Computed values

When NaAs (P212121) (at 1 GPa) is calculated with PET-OMat-S (machine-learned potential), the average volume per atom is 24.0 Å³/atom. We ran DFT-PBE on hexagonal ordered NaMg₀.₅Cd₀.₅ (P6₃/mmc) (+4.5% uniaxial strain along [1-100]) and found that its average volume per atom is 28.8 Å³/atom. When orthorhombic NiPdGeSi (Pmn2₁) (+1% biaxial strain in the (100) plane) is calculated with revPBE, the average volume per atom is 14.7 Å³/atom. When orthorhombic Ru₄LaGdSi₄ (Cmmm) (-0.5% biaxial strain in the (010) plane) is calculated with MACE-MPA-0 (machine-learned potential), the average volume per atom is 17.4 Å³/atom. When cubic GaMn₃N (Pm3̄m) (+1% biaxial strain in the (001) plane) is calculated with DFT-PBE, the average volume per atom is 10.9 Å³/atom. When unstrained GaMn3N (Pm-3m) is measured, the volume is 11.85 Å³/atom (diffraction). When hexagonal Co₆TaW (P6̄m2) is calculated with EAM (force field), the average volume per atom is 12.2 Å³/atom. We ran DFT-PBE on 3R-CrCuO₂ (remark: not the ground state) and found that its average volume per atom is 11.2 Å³/atom. Experimentally, it has a volume of 10.91 Å³/atom (diffraction). When orthorhombic GeSi₂O₆ (C222) (-1% uniaxial strain along [001]) is calculated with PET-OMat-S (machine-learned potential), the average volume per atom is 14.9 Å³/atom. When orthorhombic Ta₄HfC₅ (Immm) (+0.5% uniaxial strain along [001]) is calculated with DFT-r2SCAN, the average volume per atom is 11.4 Å³/atom. We ran WC on CuAu-type BiLi and found that its average volume per atom is 23.4 Å³/atom. When KSc2AgO4 (C2/m) (-3% uniaxial strain along [100]) is calculated with DFT-PBEsol, the average volume per atom is 12.9 Å³/atom. When rhombohedral ordered In₀.₅Ga₀.₅As₀.₇₅Sb₀.₂₅ (R3m) (+1.5% uniaxial strain along [0001]) is calculated with GFN1-xTB (tight binding), the average volume per atom is 26.7 Å³/atom. We ran DFT-PBE on monoclinic InSc₂N₃ (C2/m) and found that its average volume per atom is 12.0 Å³/atom. We ran PBE+D3(BJ) on cubic CdF₂ and found that its average volume per atom is 13.5 Å³/atom. As measured, it has a volume of 13.03 Å³/atom (diffraction). When α-Sn (Fd3̄m) (at 3 GPa) is calculated with MACE-MPA-0 (machine-learned potential), the average volume per atom is 33.5 Å³/atom. Measurements on Sn (Fd-3m) at ambient pressure find a volume of 34.19 Å³/atom (diffraction). We ran PET-OMAD-S (machine-learned potential) on rhombohedral ZnGeN₂ (R3m) and found that its average volume per atom is 11.5 Å³/atom. When ZnGeN2 (Pna21) is measured, the volume is 11.40 Å³/atom (diffraction). We ran PET-OMAD-S+D3(BJ) (machine-learned potential) on trigonal YLaO₃ (P3m1) and found that its average volume per atom is 14.5 Å³/atom. We ran PBE+D3(BJ)-ATM on cubic SnK₂Cl₆ (Fm3̄m) (at 1 GPa) and found that its average volume per atom is 26.4 Å³/atom. As measured, SnK2Cl6 (Fm-3m) at ambient pressure has a volume of 27.64 Å³/atom (diffraction). We ran PBEsol+D3(BJ) on NaCl-type InSb and found that its average volume per atom is 26.2 Å³/atom. In the lab, InSb (F-43m) shows a volume of 33.85 Å³/atom (diffraction). When monoclinic InB₂N₃ (C2/m) is calculated with PET-OMat-S (machine-learned potential) (remark: doubtful: it relaxed to a cell whose proportions differ from the given one's by over 8%), the average volume per atom is 13.5 Å³/atom. When tetragonal AgScOSe (I4₁md) is calculated with DFT-PBEsol, the average volume per atom is 17.0 Å³/atom. When hexagonal NbInC₂ (P6₃mc) is calculated with DFT-PBE, the average volume per atom is 15.6 Å³/atom. We ran EAM (force field) on PtPdCo4 (R-3m) and found that its average volume per atom is 13.1 Å³/atom. When hexagonal Ru₃LaSiSb (P6̄m2) is calculated with PET-OMAD-S (machine-learned potential), the average volume per atom is 18.0 Å³/atom. We ran DFT-PBE on Ti3Rh3Co2 (Pbam) and found that its average volume per atom is 13.7 Å³/atom. When Co2PBr (P-6m2) (-0.5% biaxial strain in the (0001) plane) is calculated with DFT-r2SCAN, the average volume per atom is 14.1 Å³/atom. When rhombohedral ordered Hg₀.₅Zn₀.₅S₀.₅Se₀.₅ (R3m) (+2% biaxial strain in the (0001) plane) is calculated with PET-OMAD-S (machine-learned potential), the average volume per atom is 24.3 Å³/atom. When orthorhombic BiOI (Pnma) is calculated with r2SCAN+D3(BJ), the average volume per atom is 25.6 Å³/atom. Experiment gives BiOI (P4/nmm) a volume of 24.34 Å³/atom (295 K, diffraction). We ran DFT-PBE on LiBiHfZrO6 (I-4) and found that its average volume per atom is 13.4 Å³/atom. When monoclinic ordered Ge₀.₉₃₇₅Si₀.₀₆₂₅ (Pm) (-1.5% uniaxial strain along [010]) is calculated with Tersoff (force field), the average volume per atom is 22.2 Å³/atom. We ran DFT (LDA) on Li3SrAlTe4 (P-43m) (-1% biaxial strain in the (001) plane) and found that its average volume per atom is 29.7 Å³/atom. When orthorhombic ZrSb₂ (Fddd) (-1.5% biaxial strain in the (100) plane) is calculated with DFT-PBE, the average volume per atom is 23.1 Å³/atom. In experiments on unstrained ZrSb2 (Pnnm), the volume is 24.13 Å³/atom (diffraction).